{"compound": "NaMnO2", "space_group": "P-1", "system": "biaxial ε_∥ = -2%, (001) plane", "experiment": "unstrained NaMnO2 (β, Pmmn): density 4.2 g/cm³", "method": "GGA-PBEsol", "lattice constant a [Å]": 2.775, "lattice constant b [Å]": 3.114, "lattice constant c [Å]": 5.565, "density [g/cm³]": 4.397, "mean distance to the nearest neighbour [Å]": 2.002, "shortest distance from Na to its first shell of neighbours [Å]": 2.323}
{"compound": "MgB2H8", "space_group": "P-3m1", "method": "r²SCAN+rVV10", "remark": "doubtful: it includes the strain energy of another functional's geometry", "formation energy [eV/atom]": -0.1}
{"compound": "CaMgCl4", "space_group": "C2/m", "system": "C2/m order with 50% unlike pairs", "method": "r²SCAN+rVV10", "mean electron effective mass [m_e]": 0.76}
{"compound": "Y2OTe2", "space_group": "P-6m2", "system": "+2% [0001] uniaxial strain", "method": "r²SCAN", "mean transverse strain [%]": -0.225}
{"compound": "ZrTiN2", "space_group": "R-3m", "method": "GGA-PBE", "volume [Å³/atom]": 11}
{"compound": "Sr2PbMoO6", "space_group": "Fm-3m", "method": "GGA-PBE", "calculated band gap [eV]": 0.2}
{"compound": "Ag3NaS2", "space_group": "Ibam", "experiment": "Ag3NaS2 (Fd-3m): volume 19.66 Å³/atom (diffraction)", "method": "GGA-PBEsol", "volume [Å³/atom]": 23}
{"compound": "Nb3TaC4", "space_group": "R-3m", "method": "PET-OMat-S (machine-learned potential)", "lowest optical phonon at the zone centre (negative if imaginary) [cm⁻¹]": 86.33}
{"compound": "Au2NiAg", "space_group": "F-43m", "method": "GGA-PBE", "formation energy [eV/atom]": 0.1}
{"compound": "CoPd", "space_group": "P-6m2", "method": "MACE-MPA-0 (machine-learned potential)", "volume [Å³/atom]": 13}
{"compound": "Ba2ZrPbO6", "space_group": "P4/mmm", "method": "GGA-PBE", "volume [Å³/atom]": 16}
{"compound": "B3PAsSb", "space_group": "P3m1", "method": "LDA", "remark": "without LO-TO splitting", "highest zone-center phonon frequency [cm-1]": 764}